## MoSn2S6 (C2/m)
LDA results
remark: doubtful: it includes the strain energy of another functional's geometry
formation energy: -0.51 eV per atom

## TiNbO4 (Pmma), uniaxial [010] strain of -1.5%
r2SCAN results
calculated band gap: 0.00 eV

## zinc-blende MnAs
PBE results
density of states within about 0.2 eV of the Fermi level: 0.791 states/eV per atom
mean Fermi velocity: 5.004 10⁵ m/s
spin polarisation near the Fermi level: -2.86 %
largest spin moment on one atom: 3.213 μB
measured: MnAs (P63/mmc): ordered moment 3.3 μB (for Mn, 4 K, neutron diffraction)

## InCuH2O2 (P-4m2), at p = 4 GPa
r2SCAN+rVV10 results
calculated band gap: 0.00 eV

## KLaSn2O6 (I-42m)
r2SCAN results
volume: 13.3 Å³ per atom

## SnGe7 (P3m1)
PBE results
lattice constant a: 4.147 Å
lattice constant c: 13.65 Å
density: 5.120 g/cm³
mean distance to the nearest neighbour: 2.522 Å

## Pb4SeTe3 (R-3m), -1.2% biaxial strain in the (0001) plane
GFN1-xTB (tight binding) results
energy relative to the unstrained cell: 2.090 meV/atom
mean in-plane stress, positive in tension: -0.964 GPa

## AuSn2 (I4/mmm)
TPSS results
density of states within about 0.2 eV of the Fermi level: 0.348 states/eV per atom
mean Fermi velocity: 9.730 10⁵ m/s

## w-BN
HSEsol results
calculated band gap: 6.40 eV
measured: BN (hexagonal, P63/mmc): band gap 6.4 eV (approximate)

## Ca2Cl3Br (P3m1)
PBE+D3(BJ) results
remark: without LO-TO splitting
highest zone-center phonon frequency: 281 cm⁻¹

## Sb2SSeI2 (Pmn21), uniaxial [010] strain of +1.2%
PBE+D3(BJ) results
longest distance from S to its first shell of neighbours: 2.699 Å
mean transverse strain: -0.227 %

## MnSi2 (I4/mcm)
PBE results
bulk modulus: 183 GPa

## WMo (Cmmm), +0.8% (100) biaxial strain
r2SCAN results
density of states within about 0.2 eV of the Fermi level: 0.491 states/eV per atom
mean Fermi velocity: 8.054 10⁵ m/s
energy relative to the unstrained cell: 3.427 meV/atom
mean in-plane stress, positive in tension: 4.397 GPa

## ZrTaVSi6 (P2)
PBEsol results
formation energy: -0.57 eV per atom

## ZrTiS4 (P-4m2), at p = 12 GPa
PET-OMat-S (machine-learned potential) results
volume: 17.7 Å³ per atom

## RuCuAl4 (Cmmm), -1% (100) biaxial strain
LAK results
density of states within about 0.2 eV of the Fermi level: 0.289 states/eV per atom

## Ag2GaAlO4 (C2/m)
PBEsol results
remark: without LO-TO splitting
highest zone-center phonon frequency: 581 cm⁻¹

## MgFeNi2B2 (C222)
PBE results
volume: 10.2 Å³ per atom

## Al3AsSb2 (P3m1)
PET-MAD-S 1.6+D3(BJ) (machine-learned potential) results
bulk modulus: 57 GPa

## Zr3NbMo2N6 (Cm), -0.5% biaxial strain in the (010) plane
PET-MAD-S 1.6 (machine-learned potential) results
volume: 11.4 Å³ per atom

## BaPbHf2O6 (P4/mmm), at p = 5 GPa
PBEsol results
change in volume: -2.692 %

## Cd2SSe (R-3m)
optB88-vdW results
volume: 22.0 Å³ per atom

## SrTiO3 (Imma), uniaxial [100] strain of -1%
RPBE results
energy relative to the unstrained cell: 1.092 meV/atom
uniaxial stress, positive in tension: -2.783 GPa

## MgCd4Zn3O8 (Pm), uniaxial [001] strain of -2.4%
HSE06@PBE results
calculated smallest direct gap: 1.820 eV

## ScGaN2 (R-3m), constrained to the ScInN2 lattice
PBE results
remark: without LO-TO splitting
highest zone-center phonon frequency: 510 cm⁻¹

## cubic perovskite BaZrO3, -1% (111) biaxial strain
PBE results
static dielectric constant: 69.4
measured: unstrained BaZrO3 (Pm-3m): static permittivity 43 (ceramic, at 1 MHz)

## Ag3Cu3Sn2 (Pmm2), +1.5% biaxial (001) strain at constant perpendicular cell length
revPBE+D3(BJ) results
density of states within about 0.2 eV of the Fermi level: 0.263 states/eV per atom

## PbSiN2 (P3m1), -1% biaxial strain in the (0001) plane
PBE+D3(BJ) results
hole mass (harmonic mean over directions): 0.415 m_e
energy relative to the unstrained cell: 3.440 meV/atom
mean in-plane stress, positive in tension: -3.619 GPa

## CoNi2Cu4 (Imm2), uniaxial [010] strain of +2.25%
EAM (force field) results
energy relative to the unstrained cell: 1.779 meV/atom
uniaxial stress, positive in tension: 2.183 GPa

## AuCuSn2 (P-31m), +1.2% uniaxial strain along [1-100]
PBEsol results
density of states within about 0.4 eV of the Fermi level: 0.343 states/eV per atom
energy relative to the unstrained cell: 0.522 meV/atom
uniaxial stress, positive in tension: 0.700 GPa

## SrAl2Si2 (P-3m1), at p = 6 GPa
RPBE results
density of states within about 0.2 eV of the Fermi level: 0.138 states/eV per atom

## K3Cl2I (P-6m2)
PBEsol results
hole mass (harmonic mean over directions): 0.966 m_e